Simulation summary

rhombohedral Na4HgP2 (space group #166) by WC => volume 26 Å³ per atom [experimental value: volume 26.32 Å³/atom (diffraction)]